[DFT-PBEsol] Cl₂KTl (P-3m1) (remark: without LO-TO splitting): highest zone-center phonon frequency = 156 cm⁻¹
[SevenNet-0 (machine-learned potential)] CoFe₂Ni₂Pt₃ (Cmmm) (remark: without LO-TO splitting): highest zone-center phonon frequency = 226 cm⁻¹
[DFT-PBEsol] TiAg (P4/nmm) (remark: without LO-TO splitting): highest zone-center phonon frequency = 290 cm⁻¹
[DFT-PBE] SnTe₂Zn, two-dimensional (2D) nanosheet (remark: without LO-TO splitting): highest zone-center phonon frequency = 200 cm⁻¹
[MACE-MPA-0+D3(BJ) (machine-learned potential)] ordered In₀.₂₅Ga₀.₇₅Se₀.₅S₀.₅ (P3m1) (remark: without LO-TO splitting): highest zone-center phonon frequency = 319 cm⁻¹
[PBE+D3(BJ)] Ga2SeS (P63mc), -0.75% biaxial strain in the (0001) plane (remark: without LO-TO splitting): highest zone-center phonon frequency = 340 cm⁻¹ [experiment: unstrained GaSe0.5S0.5 (alloy, layered hexagonal, P63/mmc): highest zone-centre phonon 340 cm⁻¹ (Raman spectroscopy)]
[SevenNet-0 (machine-learned potential)] Al₂O₆SnSr (R32) (remark: without LO-TO splitting): highest zone-center phonon frequency = 754 cm⁻¹
[DFT-r2SCAN] HfZrCN (P4/mmm), at 4.5 GPa (remark: without LO-TO splitting): highest zone-center phonon frequency = 556 cm⁻¹